DFT results

Hf3Se8Zr in C2/m, -2% biaxial strain in the (100) plane by PET-OMat-S+D3(BJ) (machine-learned potential) => volume 23.6 Å³ per atom
Ge3Si5 in Cm by PET-OMAD-S (machine-learned potential) => volume 20.9 Å³ per atom
Hg5PbS2Se4 in Cm by MACE-MPA-0 (machine-learned potential) => volume 31.1 Å³ per atom
CaHfLiNbO6 in F-43m by DFT (LDA) => volume 12.5 Å³ per atom
Ni (nickel) by DFT-PBEsol => volume 10.4 Å³ per atom [experiment: volume 10.94 Å³/atom (293 K, diffraction)]
GeO5Sb2 in Cmc21 by MACE-MPA-0+D3(BJ) (machine-learned potential) => volume 14.5 Å³ per atom
Ni2InSn in P4mm, at 4 GPa by vdW-DF => volume 17.1 Å³ per atom
CoCu2NiTi4 in P4mm, +3.6% biaxial strain in the (110) plane by DFT-PBE => volume 14.6 Å³ per atom
CoNi2Pd in P4/mmm by DFT-PBE => volume 12.1 Å³ per atom
eta2-AlCu, +0.8% uniaxial strain along [100] by PET-OMAD-S (machine-learned potential) => volume 13.7 Å³ per atom [experiment: unstrained AlCu (C2/m): volume 14.03 Å³/atom (diffraction)]
CuBiS2 in P3m1 by DFT-PBE => volume 24.1 Å³ per atom [experiment: CuBiS2 (Pnma): volume 21.81 Å³/atom (diffraction)]
CdI2-type hafnium disulfide, +1.5% biaxial strain in the (0001) plane by MACE-MPA-0+D3(BJ) (machine-learned potential) => volume 22.1 Å³ per atom